First-principles data

Formula, Symmetry, System, Functional, Remark, Result, observed
trigonal Cd₃Zn₃S₂Te₄, P3m1, -, hybrid DFT (HSE06), -, calculated lowest direct bandgap 0.927 eV, -
monoclinic Mo₆C₅, C2/m, -, DFT-PBEsol, -, Debye temperature from elastic wave velocities 569.1 K, -
tetragonal LaCo₂B₂, I4/mmm, same cell size and shape as LaTi₂B₂, hybrid DFT (HSE06), -, N(E) within ~0.2 eV of EF 0.366 states/eV per atom, -
cubic Hf₂RuIr, Fm3̄m, -, hybrid DFT (HSE06), -, N(E) within ~0.2 eV of EF 0.738 states/eV per atom; mean Fermi speed 4.682 10⁵ m/s; second-order elastic constant C11 115.3 GPa; second-order elastic constant C12 266.7 GPa; second-order elastic constant C44 90.27 GPa, -
cubic Cs₂InBiI₆, Fm3̄m, (111) plane strained biaxially by +1.5%, evGW0@PBEsol, -, calculated bandgap energy 1.03 eV, -
Mn2B, I4/mcm, +3% uniaxial strain along [100], PET-OMAD-S (machine-learned potential), -, cell volume per atom 8.6 Å³/atom, unstrained Mn2B (I4/mcm): volume = 9.29 Å³/atom (diffraction)
TiAsTe4, P2/m, -, DFT (LDA), -, N(E) within ~0.2 eV of EF 0.512 states/eV per atom, -
orthorhombic NaTaF₃, Imma, -, N12, "doubtful: the cells may be in different spin or electronic states, so their differences needn't come from the stated change", formation energy -1.95 eV atom⁻¹, -
body-centered tetragonal indium, -, -, TM, -, reflectivity at 589 nm 91.56 %; RI at 589 nm 0.917; optical constant k at λ = 589 nm 6.311; RI at 193 nm 0.085; optical constant k at λ = 193 nm 1.808, refractive index = 1.5 (at 800 nm)
tetragonal TaPt₆Sn, P4/mmm, -, DFT (r2SCAN), -, formation energy -0.55 eV atom⁻¹, -
rhombohedral GaCoF₆, R3̄, [0001] axis strained uniaxially by -0.75%, DFT (r2SCAN), -, spin polarisation in the vicinity of the Fermi level -100 %; largest on-site spin moment 3.247 μ_B; E_strained − E_unstrained 0.198 meV per atom; uniaxial stress (tension positive) -0.719 GPa, -
cubic IrCo₃, Pm3̄m, -, DFT (r2SCAN), doubtful, N(E) within ~0.2 eV of EF 0.825 states/eV per atom; spin polarisation in the vicinity of the Fermi level -48.06 %, -
monoclinic Ag₂HgSiSTe₃, Cm, -, DFT-PBEsol, -, formation energy -0.13 eV atom⁻¹, -
orthorhombic HfCuPb, Pnma, -, MS-B86bl, -, calculated bandgap energy 0.00 eV, -
monoclinic AgCd₂InSe₄, Cm, -, B1WC, -, calculated bandgap energy 0.69 eV, -
tetragonal KMg₄PAs₂, P4/mmm, at 1 GPa, QSGW, -, calculated bandgap energy 1.97 eV, -